Simulation summary

1. VWS₂Se₂ in P6̄m2, keeping the TaWS₂Se₂ lattice: optB88-vdW near-Fermi-level density of states (DOS, window half-width ≈ 0.2 eV) 0.419 states/eV per atom, spin polarization near EF -50.53 %, largest local magnetic moment (spin contribution) 0.727 μB
2. ScYN₂ in C2/m: SevenNet-l3i5 (machine-learned potential) bulk modulus 174 GPa
3. NbPI in P6̄m2, under 1 GPa pressure: rev-vdW-DF2 lattice parameter a 3.509 angstrom, lattice constant c 12.59 angstrom, volumetric mass density 6.202 g cm⁻³, average nearest-neighbor distance 2.677 angstrom, shortest I nearest-neighbour distance 2.836 angstrom, longest I–X distance (X = first-shell neighbor) 2.836 angstrom
4. SrAgNiAs₂ in I4̄m2, under biaxial strain of +2% in the (001) plane: DFT-PBE average volume per atom 20.8 Å³ per atom
5. Ru5CuAl6 in Cmmm: rSCAN near-Fermi-level density of states (DOS, window half-width ≈ 0.4 eV) 0.455 states/eV per atom
6. delafossite CuAlO₂ in R3̄m: GW (G₀W₀@PBE) calculated band gap 3.18 eV
7. In₆WO₁₂ in R3̄, -1% uniaxial deformation along [112̄0]: DFT-r2SCAN average volume per atom 12.4 Å³ per atom; vs observed: unstrained In6WO12 (R-3): volume = 12.19 Å³/atom (diffraction)
8. Al₂NP in P3m1: PET-OMAD-S (machine-learned potential) c44 39.15 GPa, polycrystalline Poisson's ratio ν (Hill average) 0.326, Vickers hardness HV from an empirical formula 6.811 GPa, longitudinal acoustic velocity (polycrystalline average) 7.961 km/s, S-wave velocity of the polycrystalline material 4.050 km/s, θD^el 548.7 K